Computed values

Within r2SCAN's gap plus its shift to 300 K, by r2SCAN's harmonic phonons, and in part a learned potential's expansion of a structure that it relaxed and DFT didn't, IrS2 (iridium(IV) sulfide) (space group Pnma, orthorhombic) (r²SCAN-relaxed geometry) is found to have a calculated energy gap of 0.5 eV. As measured, it has an optical gap of 0.9 eV (orthorhombic, polycrystal, p-type).
Within r2SCAN0, X2 phase YSO is found to have a calculated direct gap Eg^dir of 7.59 eV. As measured, it has an optical gap of 6.69 eV (8 K).
Within r2SCAN+D4, L21 Ni2NbAl is found to have a net magnetization of 0.0 Bohr magnetons per atom.
Within HSE06+D3, tetragonal CsPb2Br5 (space group I4/mcm) is found to have a second-order elastic constant C33 of 20.1 GPa, a second-order elastic constant C44 of 11.6 GPa and a second-order elastic constant C66 of 18.8 GPa.